{"formula": "NiAs-type molybdenum mononitride", "sg": "No. 194", "case": "-3% uniaxial strain along [1-100]", "xc": "PBE", "lowest Γ-point phonon frequency excluding acoustic modes (imaginary reported as negative) [cm⁻¹]": 142.1}
{"formula": "Hf2TiMoN4", "sg": "P4mm", "xc": "LAK", "DOS within ~0.2 eV of EF [states/eV per atom]": 0.461}
{"formula": "WMo3O12", "sg": "Pm", "xc": "r2SCAN+rVV10", "mh* (harmonic average over directions) [mₑ]": 1.708}
{"formula": "Hg2ZnSe2Te", "sg": "No. 71", "case": "on the lattice of Cd2ZnSe2Te", "xc": "LDA", "calculated energy band gap [eV]": 0.00}
{"formula": "tetragonal tungstia", "sg": "No. 129", "measured": "volume = 13.83 Å³/atom (diffraction)", "xc": "r2SCAN", "volume [Å³/atom]": 14.0}
{"formula": "Sc2O3", "sg": "R-3c", "case": "on the lattice of Y2O3", "xc": "RPBE", "remark": "doubtful", "mh* (harmonic average over directions) [mₑ]": 1.242}
{"formula": "Ti2Ta2NbCo5", "sg": "No. 123", "case": "-1.5% biaxial strain in the (110) plane", "xc": "r2SCAN", "calculated energy band gap [eV]": 0.00}
{"formula": "CaZn2N2", "sg": "No. 164", "xc": "PBE", "mh* (harmonic average over directions) [mₑ]": 0.240}